1. rubidium bromide (RbBr) (space group Pm-3m): DFT-r2SCAN volume 35.2 Å³/atom; vs observed: RbBr (Fm-3m): volume 40.65 Å³/atom (diffraction)
2. AlN2Sc (space group R-3m), ε_biax = +2% in the (11-20) plane: PET-OMat-S (machine-learned potential) volume 10.3 Å³/atom
3. PbS2 (space group I4/mcm), -0.5% biaxial strain in the (100) plane: DFT-r2SCAN volume 23.7 Å³/atom
4. AsCdClZn (space group R3m): DFT-PBEsol volume 25.4 Å³/atom